1. rhombohedral CaBa₄Te₅ [R-3m], biaxially strained by -1.5% in the (0001) plane: PBEsol total energy per atom referenced to zero strain 2.839 meV atom⁻¹, average of the two in-plane principal stresses (tension taken as positive) -0.750 GPa
2. orthorhombic Ru₅Co₃Ni₂ [Amm2], Amm2-type order, 50% pairs of dissimilar atoms: OFR2 net magnetic moment μ 0.26 Bohr magnetons per atom
3. monoclinic ZnPb₄Te₅ [C2/m]: HSE06 calculated band gap Eg 0.34 eV
4. tetragonal Ti₃Hf₂CN₄ [I4mm]: PBEsol V/N 10.4 Å^3/atom
5. tetragonal InCd₄Ba₂Si₃ [P-4m2], keeping the Ba₂Ag₄InSi₃ lattice: mBEEF DOS near EF (about ±0.2 eV) 0.270 states/eV per atom
6. RbAuC2 [P4/mmm]: PET-MAD-S 1.6+D3(BJ) (machine-learned potential) V/N 25.5 Å^3/atom
7. cubic BiTiO₃ [Pm-3m]: SevenNet-0 (machine-learned potential) polycrystalline shear modulus in the Voigt-Reuss-Hill approximation 47.97 GPa, E_VRH 132.6 GPa, elastic stiffness c11 285.7 GPa, elastic stiffness c12 139.1 GPa, elastic stiffness c44 35.87 GPa, νH 0.382
8. tetragonal Ru₃CrV₄ [P4/mmm], keeping the V₄CrFe₃ lattice: rMS-RPBEl DOS near EF (about ±0.2 eV) 0.869 states/eV per atom
9. monoclinic Zn₄Au₄Sr₅BaAs₈ [C2/m], at p = 1 GPa: r2SCAN V/N 24.0 Å^3/atom
10. orthorhombic Al₂MgO₄ [Cmce]: LAK (remark: doubtful: it includes the strain energy of another functional's geometry) heat of formation -3.18 eV per atom [experiment: Al2MgO4 (spinel, Fd-3m): formation enthalpy -2299.9 kJ/mol]
11. triclinic GaAgMg₂Te₃Se [P1]: HSE06 mass density 4.681 g/cm³, average nearest-neighbor distance 2.585 Å
12. MnFe3Co2Ni4 [Pmm2]: PBEsol+DMFT max. long-lived d moment (PM state) 2.873 Bohr magnetons, max. d-shell μ_inst 3.257 Bohr magnetons
13. rhombohedral ZrLa₂MgO₆ [R-3], biaxially strained by +1.5% in the (0001) plane: r2SCAN strong-absorption onset (α = 10 μm⁻¹) 5.103 eV, reflectivity at 589 nm 13.60 %, n at 589 nm 2.168, optical extinction coefficient at a wavelength of 589 nm 0.000, n at 193 nm 2.427, optical extinction coefficient at a wavelength of 193 nm 1.016
14. orthorhombic MoTi₄Si₃ [Cmmm], at p = 6 GPa: r2SCAN V/N 14.3 Å^3/atom
15. cubic Pd₄YBa [F-43m]: PBEsol DOS near EF (about ±0.2 eV) 0.627 states/eV per atom
16. tetragonal Fe₈S₄TeSe₃ [I4mm]: r2SCAN+D3(BJ) V/N 17.4 Å^3/atom
17. monoclinic CaSr₂O₂I₂ [C2/m]: PBEsol average Ca-site bond length (2 nearest neighbors) 2.188 Å
18. hexagonal AlAu₂Zr [P6₃/mmc], biaxially strained by -0.8% in the (0001) plane: r2SCAN perpendicular strain ε⊥ along the (0001) normal 0.834 %
19. cubic AlTi₃N [Pm-3m], biaxially strained by +3% in the (111) plane: PET-OMAD-S (machine-learned potential) V/N 14.1 Å^3/atom
20. tetragonal AgPt₂Fe [P4/mmm]: PBEsol heat of formation -0.12 eV per atom
21. Sn₂HfS₆, 2D sheet, in-plane εxx = εyy = +4.8%: LDA electron affinity χ 6.09 eV
22. trigonal In₂Pd₃ [P-3m1]: PBEsol+DMFT max. long-lived d moment (PM state) 0.022 Bohr magnetons, max. d-shell μ_inst 0.664 Bohr magnetons, m*/m_band 1.020
23. hexagonal LaKO₂ [P6₃/mmc], at p = 10 GPa: PBEsol+D3(BJ) calculated direct gap Eg,dir 3.513 eV
24. SrB2S4 [Cccm]: PBEsol polycrystalline shear wave velocity 3.014 km/s, Debye temperature from elastic constants 374.3 K
25. trigonal AlGa₇TeSe₇ [P3m1], at p = 2 GPa: HSE06+D3 V/N 24.1 Å^3/atom
26. Ce2IrGe [P21/m]: BEEF-vdW DOS near EF (about ±0.2 eV) 2.201 states/eV per atom, spin polarisation in the vicinity of the Fermi level 52.61 %, largest on-site spin moment 0.474 Bohr magnetons
27. orthorhombic FeCe₂Ge₄ [Amm2], -2% axial strain in the [100] direction: PBEsol lattice parameter a 4.037 Å, cell length b 4.168 Å, lattice constant c 16.02 Å, mass density 7.718 g/cm³, average nearest-neighbor distance 2.554 Å, minimum first-shell distance around Fe 2.303 Å
28. monoclinic NiW₃Ti₂ [C2], at p = 6 GPa: r2SCAN distance from Ti to its farthest first-shell neighbor 2.997 Å, dilatation ΔV/V -2.660 %
29. hexagonal CdRbCO₃F [P-6m2]: r2SCAN mass density 4.475 g/cm³, average nearest-neighbor distance 1.792 Å, lattice parameter a 5.095 Å, lattice constant c 4.571 Å, average Rb-site bond length (9 nearest neighbors) 2.861 Å [experiment: a = 5.21 Å (hexagonal KCaCO3F-type, 300 K, powder XRD)]
30. A7 P [R-3m], -1% biaxial strain in the (0001) plane: rev-vdW-DF2 DOS near EF (about ±0.2 eV) 0.168 states/eV per atom, ⟨vF⟩ 6.456 10⁵ m/s, total energy per atom referenced to zero strain 1.907 meV atom⁻¹, average of the two in-plane principal stresses (tension taken as positive) -1.774 GPa
31. hexagonal Cu₁₅Pt [P-6m2]: HSE06 heat of formation -0.03 eV per atom
32. 2H-Ge: AM05 V/N 23.5 Å^3/atom [experiment: Ge (Fd-3m): volume 22.64 Å³/atom (298 K, diffraction)]